Compound, Symmetry, Functional, Volume per atom [Å^3/atom], lab value
InCd2Mg6Se9, No. 1, HSEsol, 26.8, -
SrY2F8, C2/m, r2SCAN0, 13.0, -
post-perovskite PtCaO3, -, DFT (r2SCAN), 11.4, volume 11.40 Å³/atom (diffraction)
LaMo2SbO9, C2/c, DFT (r2SCAN), 17.1, -
indium tungstate, No. 198, DFT (PBEsol), 19.9, In2W3O12 (Pbcn): volume 18.38 Å³/atom (diffraction)
Au20Co18Ge3, No. 139, DFT (r2SCAN), 14.6, -
Ti3ON3, No. 221, r2SCAN+rVV10, 10.1, -
cubic Hf3N4, I-43d, DFT (PBEsol), 10.5, volume 10.75 Å³/atom (diffraction)
Ta4Ti9NaNS25, No. 1, DFT (r2SCAN), 21.9, -
Zn2PI, I-42d, hybrid DFT (HSE06), 26.3, -
magnesium silicon phosphide, No. 33, hybrid DFT (HSE06), 20.9, MgSiP2 (I-42d): volume 20.65 Å³/atom (diffraction)
PdRuSi2Te2, P21/c, r2SCAN+rVV10, 19.6, -
ZrSiS, P4/nmm, DFT (r2SCAN), 17.1, volume 16.86 Å³/atom (diffraction)
Sc2HgF6, No. 227, r2SCAN+rVV10, 17.7, -
Sc10C3O8, No. 2, DFT (r2SCAN), 11.9, -
GaZr6N4, Cmcm, DFT (r2SCAN), 14.3, -
MoLi9N5, No. 82, DFT (r2SCAN), 9.6, -
VK2SbSe2S3, No. 40, r2SCAN+rVV10, 28.9, -
Ru3TiGe2, No. 164, revTPSS, 13.6, -
SnRb2Br4, No. 65, r2SCAN+rVV10, 43.3, -
Hf6Ti6CuC4N6, Pm, DFT (r2SCAN), 11.8, -
pyrochlore Ru4Pb4O13, -, r2SCAN+rVV10, 12.8, -
AlGa2Cs3Te6, No. 15, r2SCAN+rVV10, 39.8, -
PdMgO3, No. 148, r2SCAN+rVV10, 10.4, -
SnCu2Br5, No. 87, DFT (r2SCAN), 28.1, -
Zn4B6O12Se, No. 217, DFT (r2SCAN), 9.8, "volume 9.85 Å³/atom (120 K, diffraction)"
Th2GeO2S, No. 129, DFT (r2SCAN), 19.0, -
Na8Al6Si6O25, P23, DFT (r2SCAN), 15.6, -
LaHfSb, I4/mmm, DFT (r2SCAN), 27.9, -
BiTeO4, No. 9, DFT (r2SCAN), 14.0, -
Mg9Ge2S8, No. 160, DFT (r2SCAN), 22.8, -
Rh3In6Te, Fmm2, DFT (r2SCAN), 20.9, -